DFT results

Sr2Ca [I4/mmm], (110) surface, 5.8 Å film
functional: r2SCAN
density of states N(E) averaged over approximately EF ± 0.2 eV: 1.161 states/eV per atom

SrSi2 [P-3m1]
functional: HSE06
theoretical bandgap: 0.00 eV
experiment: SrSi2 (P4132): band gap 0.04 eV (infrared optical conductivity)

orthorhombic HfAs(010) slab [Cmcm], 9.7 Å thick
functional: r2SCAN
density of states N(E) averaged over approximately EF ± 0.2 eV: 0.564 states/eV per atom

hexagonal Pd₂InSb [P6̄m2], Mg substituting for In, substitution level 1/8
functional: PBEsol
remark: doubtful
substitution energy: -0.05 eV

orthorhombic Cr₅Co [Cmmm]
functional: PBEsol
remark: doubtful
density of states N(E) averaged over approximately EF ± 0.2 eV: 0.768 states/eV per atom
spin polarization near the Fermi level: 41.65 %
polycrystalline shear modulus in the Voigt-Reuss-Hill approximation: 126.1 GPa
E_VRH: 322.6 GPa
highest spin moment of any atom: 1.132 Bohr magnetons
Poisson's ratio νH in the Hill approximation: 0.280

rhombohedral vanadium diselenide [R3m], two-dimensional crystal, N = 3 layers
functional: HISS
highest spin moment of any atom: 1.266 Bohr magnetons

monoclinic TaNi₅(100) slab [C2/m], 3.8 Å thick
functional: HSE12s
density of states N(E) averaged over approximately EF ± 0.2 eV: 0.555 states/eV per atom

Pt2Fe3Si2 [C2/m]
functional: SevenNet-0 (machine-learned potential)
V/N: 12.9 A^3/atom